Computed values

* O12Y6Zr(21-31) slab in R-3, terminated by 3 O, with O beneath, from the bulk band edges: HSE06 IP 6.35 eV
* Sr2CoGe2O7 in P-421m, (110) surface, ending in GeO over 2 O, from the bulk band edges: r2SCAN+U IP 5.38 eV
* Mg2O8Te3(201) slab in C2/c, terminated by Te (out of MgTe), with O, O, O, O, Mg (out of MgTe), Te, MgTe, O, O, O, O, O, O, O, O, MgTe and Te beneath, from the bulk band edges: HSE06 IP 6.89 eV
* wolframite-type magnesium molybdate(110) slab in P2/c, terminated by 2 O, with MgMo beneath, from the bulk band edges: HSE06 IP 9.08 eV
* B4S7Sn(010) slab in Pmn21, Sn-terminated, with B2S2 beneath, from the bulk band edges: HSE06 IP 5.11 eV
* orthorhombic CuO2Sr(001) slab, CuO2Sr-terminated, with CuO2Sr beneath, from the bulk band edges: HSE06 IP 4.59 eV
* O5SrTi2(100) slab in C2, O-terminated, with TiO beneath, from the bulk band edges: HSE06 IP 7.00 eV
* NdP3O9 (neodymium metaphosphate) in C2221, (010) surface, terminated by 2 O, with 2 P beneath, from the bulk band edges: HSE06 (remark: 4f levels left out) IP 11.36 eV
* ordered Hg0.5Cd0.5O(11-1) slab in C2/m, O-terminated, with HgCd beneath, from the bulk band edges: HSE06 IP 6.15 eV
* BiCs2F6Rb(100) slab in Fm-3m, F-terminated, with 2 Cs beneath, from the bulk band edges: HSE06 IP 6.33 eV
* Ba2GeSe2Te2(001) slab in P21/m, Ba-terminated, with Te beneath, from the bulk band edges: HSE06 IP 4.00 eV
* cubic potassium hexabromostannate(110) slab, terminated by a half-occupied layer of Br, with K2SnBr2 beneath, from the bulk band edges: r2SCAN+rVV10 IP 6.98 eV
* La3N5S2Ta2(001) slab in I4/mmm, S-terminated, with La beneath, from the bulk band edges: HSE06 IP 5.65 eV
* příbramite (copper antimony diselenide) in Pnma, (100) surface, terminated by 2 Se, with Sb beneath, from the bulk band edges: r2SCAN+rVV10 IP 5.06 eV [expt.: CuSbSe2 (Pnma): ionisation energy 4.88 eV (hydrazine solution-processed film)]
* MoO6Y2(110) slab in C2/c, terminated by a half-occupied layer of O, with O, O, Mo, 2 O, Y, a half-occupied layer of O and Y beneath, from the bulk band edges: r2SCAN IP 8.08 eV
* orthorhombic tantalum(V) nitride(100) slab, Ta3N5-terminated, with Ta3N5 beneath, from the bulk band edges: r2SCAN IP 5.63 eV [expt.: Ta3N5 (orthorhombic, Cmcm): ionisation energy 6.2 eV (nanostructure, UPS)]